Q: What does r2SCAN+rVV10 give for HgReTi2(100) surface (space group Fm-3m)?
A: The workfunction is 4.03 eV.

Task: estimate the strained cells' stresses (r2SCAN) result for CdZnTe2 (space group I-42d).
Answer: longitudinal elastic constant cl (input to AMSET) 70 GPa

Q: What does r2SCAN give for Zn7CaO8 (space group P3m1)?
A: The bulk modulus K is 136 GPa.

Q: What does r2SCAN give for CaSrGe (space group Pnma)?
A: The average volume per atom is 30.5 Å3/atom.
In the lab, CaSrGe (Pnma) shows a volume of 30.77 Å³/atom (diffraction).

Q: What does r2SCAN+rVV10 give for ordered Hg0.5Zn0.5Se (space group P-4m2)?
A: The BTE-calculated LTC along the a axis at 300 K using r2SCAN is 1.75 W/(m·K), the κL along b at 300 K (r2SCAN, phonon BTE) is 1.75 W/(m·K), the lattice thermal conductivity κL in the c direction at 300 K from the phonon BTE with the r2SCAN functional is 0.93 W/(m·K), the phonon mean-free-path at a normalised accumulated thermal conductivity of 0.5 at 300 K (Peierls–Boltzmann equation, r²SCAN) is 8.9 nm, the mean κ_lat at 300 K with no phonon–isotope scattering (r2SCAN phonon BTE) is 1.49 W/(m·K) and the fractional four-phonon contribution to the inverse lifetime of heat-carrying phonons at 300 K from Boltzmann transport theory at the r2SCAN level is 34.0 %.

Q: What does r2SCAN+rVV10 give for ZnAg2Br2Cl2(120) surface (space group C2)?
A: The surface formation energy is 0.31 J m⁻².

Task: estimate the r2SCAN result for HgAg2GeSeS3 (space group Cm).
Answer: computed band gap Eg 0.41 eV

Q: What does r2SCAN give for CuHf2Si2(31-1) surface (space group C2/m)?
A: The workfunction is 4.29 eV.

Task: estimate the optB86b-vdW result for CsSbF6 (space group R-3).
Answer: ρ 4.26 g/cm3 and signed distance to the hull of all other phases (positive above) -95 meV per atom

Task: estimate the r2SCAN result for Zn3NbZr4 (space group P4/mmm).
Answer: net spin moment 0.00 Bohr magnetons per atom

Task: estimate the Boltzmann equation in r2SCAN+rVV10 result for Bi2Te2S (space group R-3m) (remark: relaxed again to a volume 8% larger than its try's).
Answer: coherence fraction κC/(κP + κC) at 300 K from r2SCAN BTE calculations 4.77 %, lattice thermal conductivity anisotropy ratio κ_max/κ_min at 300 K (BTE, r2SCAN) 3.97, minimum over directions of the lattice thermal conductivity κl at 300 K from r2SCAN Boltzmann transport 0.73 W/(m·K), mean ratio of phonon line width to phonon frequency at 300 K (DFT-BTE, r2SCAN) 2.74 % and κl,avg (300 K, phonon BTE, r2SCAN) 2.16 W/(m·K)

Q: What does r2SCAN+rVV10 give for AuRbTe (space group P63/mmc)?
A: The average volume per atom is 32.9 Å3/atom.
In experiments on it, the volume is 32.81 Å³/atom (diffraction).

Q: What does HSE06 give for Al2TeO6 (space group P42/mnm)?
A: The computed minimum direct energy gap is 4.41 eV, the computed fundamental gap including spin–orbit effects is 4.41 eV, the ρ is 5.35 g/cm3 and the signed distance to the hull of all other phases (positive above) is -124 meV per atom.

Task: estimate the r2SCAN+U result for Sn2Ti3Fe3Li4O16 (space group Cm).
Answer: E_f -2.39 eV per atom

Task: estimate the G0W0 with spin-orbit coupling result for monoclinic TaBiBa2O6.
Answer: computed band gap Eg 3.27 eV
Experimentally, TaBiBa2O6 (R-3) has a band gap of 3.2 eV (film, 40 nm, optical absorption).

Task: estimate the r2SCAN result for TaOsSb (space group F-43m).
Answer: computed band gap Eg 0.79 eV

Task: estimate the TASK result for Ti2BaO5 (space group C2).
Answer: excess of the minimum direct energy gap over Eg (DFT, TASK functional) 0.53 eV

Q: What does r2SCAN give for Pd3Rh (space group I4/mmm)?
A: The average volume per atom is 14.8 Å3/atom.

Q: What does r2SCAN give for Sc2B3C2(101) surface (space group Cmmm)?
A: The surface formation energy is 1.55 J m⁻².

Q: What does HSE06 give for HgCu2GeTe3S (space group Cm) (temperature: 300)?
A: The HSE06-BTE ratio of four-phonon to total scattering for heat-conducting modes at T = 300 K is 21.0 % and the phonon mean free path at 50% cumulative lattice thermal conductivity at 300 K (BTE, HSE06) is 67.2 nm.

Task: estimate the r2SCAN result for IrZnLa2O6(100) surface (space group P21/c).
Answer: surface formation energy 1.34 J m⁻²

Task: estimate the LDA result for Al7Mg (space group Fm-3m).
Answer: net spin moment 0.00 Bohr magnetons per atom

Task: estimate the HSE06, on the structure from r2SCAN+rVV10, of the electrons alone, at long wavelengths result for zinc-blende AlSb.
Answer: HSE06 birefringence 0.000 and refractive index n (HSE06) 3.154
In experiments on it, the refractive index is 3.4 (zincblende, at 785 nm).

Task: estimate the HSE06, on the structure from r2SCAN+U, of the electrons alone, at long wavelengths result for V3Fe2ZnO11 (space group P-1).
Answer: refractive index n (HSE06) 2.209 and HSE06 birefringence 0.108

Q: What does r2SCANh, of the electrons alone, at long wavelengths give for GaNdO3 (space group Pnma)?
A: The birefringence δ is 0.035 and the optical index n is 2.065.

Task: estimate the r2SCAN result for Y4MnTe7 (space group Cm).
Answer: average volume per atom 31.3 Å3/atom

Q: What does HSE06 give for double perovskite TaInSr2O6?
A: The E_f is -2.77 eV per atom.

Q: What does Boltzmann equation in the hybrid HSE06 give for MoGd2O6 (space group C2/c) (remark: without scattering by spins)?
A: The κL,max/κL,min at 300 K (HSE06, BTE) is 1.36, the lattice thermal conductivity along the least conductive direction at 300 K (BTE, HSE06) is 1.99 W/(m·K), the average lattice thermal conductivity at 300 K from the Boltzmann transport equation (HSE06) is 2.26 W/(m·K) and the isotropically averaged κph for 50 nm grains at 300 K at the HSE06 level is 1.7 W/(m·K).

Task: estimate the r2SCAN result for BiBO3 (space group P21/c).
Answer: E_f -1.99 eV per atom

Q: What does r2SCAN give for MAX-phase InZr2N?
A: The phonon contribution to the resistivity at T = 300 K along the best-conducting axis is 30.47 μΩ cm.

Task: estimate the r2SCAN result for Ir3Re (space group P63/mmc).
Answer: ρ 22.24 g/cm3, signed distance to the hull of all other phases (positive above) 53 meV per atom, cohesive energy of the solid 7.31 eV per atom and Fermi-level density of states 0.85 per eV per atom

Task: estimate the r2SCAN result for ScCa2O3 (space group Immm).
Answer: ρ 3.79 g/cm3, signed distance to the hull of all other phases (positive above) 92 meV per atom, cohesive energy of the solid 5.92 eV per atom and Fermi-level density of states 0.28 per eV per atom